Simulation summary

KAlSiS4 (I-4) by r2SCAN with spin–orbit coupling → r2SCAN E_g w/ SOC 4.31 eV
C6H17Ag2N3O5S2 (P21) by r2SCAN with spin–orbit coupling → r2SCAN E_g w/ SOC 2.54 eV
Rb5PSe4Cl2 (Amm2) by r2SCAN with spin–orbit coupling → r2SCAN E_g w/ SOC 2.19 eV
Rb3Al2(PO4)3 (Cmc21) by r2SCAN with spin–orbit coupling → r2SCAN E_g w/ SOC 5.19 eV
rhombohedral bismuth triiodide by r2SCAN with spin–orbit coupling → r2SCAN E_g w/ SOC 1.51 eV; vs lab value: band gap 1.7 eV (direct)
Lu(OH)3 (lutetium hydroxide) (R-3) by r2SCAN with spin–orbit coupling → r2SCAN E_g w/ SOC 4.84 eV
PtPTe (Pbcn) by r2SCAN with spin–orbit coupling → r2SCAN E_g w/ SOC 1.15 eV
C5H4N4O (C2/c) by r2SCAN with spin–orbit coupling → r2SCAN E_g w/ SOC 3.01 eV
cesium gold fluoride (CsAuF3) (C2/m) by r2SCAN with spin–orbit coupling → r2SCAN E_g w/ SOC 1.19 eV
β-dicalcium silicate by r2SCAN with spin–orbit coupling → r2SCAN E_g w/ SOC 5.64 eV
Ca3Co(CN)3 (P63/m) by r2SCAN with spin–orbit coupling → r2SCAN E_g w/ SOC 1.19 eV
(NH4)2SrFe(CN)6 (P21/c) by r2SCAN with spin–orbit coupling → r2SCAN E_g w/ SOC 4.69 eV
potassium thallium scandium oxide (K3TlSc2O6) (C2/m) by r2SCAN with spin–orbit coupling → r2SCAN E_g w/ SOC 2.81 eV
rubidium silver technetium oxide (RbAgTc2O8) (C2/m) by r2SCAN with spin–orbit coupling → r2SCAN E_g w/ SOC 2.14 eV
barium calcium technetium nitride (Ba3CaTc2N6) (P-3m1) by r2SCAN with spin–orbit coupling → r2SCAN E_g w/ SOC 1.26 eV
thallium thorium fluoride (TlThF5) (P21/c) by r2SCAN with spin–orbit coupling → r2SCAN E_g w/ SOC 4.90 eV
Cs2TlSbO4 (I-4) by r2SCAN with spin–orbit coupling → r2SCAN E_g w/ SOC 2.82 eV
barium arsenide (BaAs3) (P21/c) by r2SCAN with spin–orbit coupling → r2SCAN E_g w/ SOC 1.24 eV
Pb3Te2S (Immm) by r2SCAN with spin–orbit coupling → r2SCAN E_g w/ SOC 0.07 eV
rubidium thallium indium oxide (Rb3TlIn2O6) (C2/m) by r2SCAN with spin–orbit coupling → r2SCAN E_g w/ SOC 2.03 eV
Na2(BF4)F (I41/amd) by r2SCAN with spin–orbit coupling → r2SCAN E_g w/ SOC 7.28 eV
Cs4HTeBr (I4mm) by r2SCAN with spin–orbit coupling → r2SCAN E_g w/ SOC 2.20 eV
CsZr2(PO4)3 (cesium zirconium phosphate) (R-3c) by r2SCAN with spin–orbit coupling → r2SCAN E_g w/ SOC 5.18 eV
CsCl-type CsBr (Pm-3m) by r2SCAN with spin–orbit coupling → r2SCAN E_g w/ SOC 5.20 eV; vs lab value: band gap 7.3 eV